GGA-PBEsol gives CdZnMo2O8 (P2) (-0.8% biaxial strain in the (100) plane) an average electron effective mass of 1.47 m_e. GGA-PBE gives rhombohedral BiFeO3 (R3c) (at 2.5 GPa) an average volume per atom of 12.5 Å^3/atom. Measurements on BiFeO3 (R3c) at ambient pressure find a volume of 12.40 Å³/atom (10 K, diffraction). GGA-PBEsol predicts that HTaO3 (R-3c) has an average volume per atom of 8.9 Å^3/atom. GW (G₀W₀@PBE) gives Li2O (Fm-3m) (+1.6% biaxial strain in the (111) plane) a calculated E_g (direct) of 7.586 eV. HSE06@PBE gives CaB2I8 (P-3m1) a calculated E_g (direct) of 2.413 eV. GGA-PBEsol predicts that cuprite-type disilver oxide (+1.6% (001) biaxial strain, out-of-plane dimension fixed) (remark: without LO-TO splitting) has a highest optical phonon frequency at Γ of 538 cm^-1. As measured, unstrained Ag2O (Pn-3m) has a highest zone-centre phonon of 540 cm⁻¹ (powder, 300 K, far-infrared absorption). r²SCAN predicts that the magnesium cadmium zinc oxide MgCdZn₄O₆ (P2/m) (+1.6% (001) biaxial strain, out-of-plane dimension fixed) has an average electron effective mass of 0.21 m_e. DFT-LDA predicts that AlWN2 (P-6m2) (remark: doubtful: it includes the strain energy of another functional's geometry) has a heat of formation of -0.78 eV atom⁻¹. r²SCAN predicts that the hafnium vanadium oxide HfV₃O₈ (C222) has a total magnetic moment per atom of 0.25 Bohr magnetons per atom. optB88-vdW gives Si4C3Ge (Amm2) (+2.4% uniaxial strain along [010], other dimensions held) a density of electronic states g(E) within roughly 0.2 eV on either side of the Fermi level of 0.104 states/eV per atom. DFT-LDA gives an isolated sheet of Mo₂S₃Se (strained +1% along both in-plane axes) (remark: doubtful) an ionization potential of 5.81 eV. GGA-PBEsol predicts that an isolated sheet of Ge₂SSe (uniaxially strained in-plane by +2%, normal to a shortest lattice vector, remaining dimensions unchanged) has an electron affinity χ of 3.43 eV. PBE+D3 gives silicon(IV) oxide (P6₂22) a structural energy difference relative to the C2/c form of 6.75 meV per atom. GGA-PBEsol gives Sb2Ga2P3As (Pm) a heat of formation of 0.01 eV atom⁻¹. r²SCAN predicts that the Ag-Cu-Sn compound Ag₂CuSn (Pmm2) has an average volume per atom of 17.3 Å^3/atom. GGA-PBEsol gives the titanium niobium aluminum carbide Ti₃Nb₃Al₂C₄ (P3m1) a density of electronic states g(E) within roughly 0.4 eV on either side of the Fermi level of 0.323 states/eV per atom. DFT-LDA predicts that cubic perovskite lead(II) titanate (remark: doubtful) has an average electron effective mass of 0.64 m_e. GGA-PBE gives the lithium silver rhodium oxide LiAg₃Rh₂O₆ (C2/m) (+4.5% uniaxial deformation along [001]) a longest Rh–X distance (X = first-shell neighbor) of 2.015 Å and a ⟨ε_⊥⟩ of -1.755 %. GGA-PBE predicts that PbSiBi2 (R3m) has a density of electronic states g(E) within roughly 0.2 eV on either side of the Fermi level of 0.413 states/eV per atom and a Fermi velocity averaged over the Fermi surface of 5.882 10⁵ m/s. GGA-PBEsol gives Ta4GeC3 (P-43m) a crystal density of 10.85 g cm⁻³, a mean nearest-neighbor separation of 2.144 Å, a unit-cell edge length a of 5.032 Å and an average nearest-neighbor distance at the 4-coordinate Ta site of 2.198 Å. MACE-MPA-0 (machine-learned potential) predicts that the magnesium zinc oxide MgZnO₂ (R-3m) (ε = +2% along [0001], all other strain components zero) has an E(ε) − E(0) of 3.676 meV per atom and a tension-positive uniaxial stress of 5.854 GPa. rigid-ion Morse (force field) predicts that Ruddlesden-Popper distrontium stannate (I4/mmm) has an average volume per atom of 15.0 Å^3/atom. DFT-LDA gives an isolated sheet of GaIn₃Se₃S (strained +2.4% along both in-plane axes) an ionization potential of 6.11 eV. r²SCAN gives the tungsten molybdenum oxide W₃MoO₁₂ (Amm2) (-2.4% uniaxial deformation along [010]) a unit-cell edge length a of 5.373 Å, a b lattice parameter of 10.37 Å, a lattice parameter c of 8.017 Å, a crystal density of 6.243 g cm⁻³, a mean nearest-neighbor separation of 1.814 Å and a distance from oxygen to the closest atom in its first coordination shell of 1.717 Å.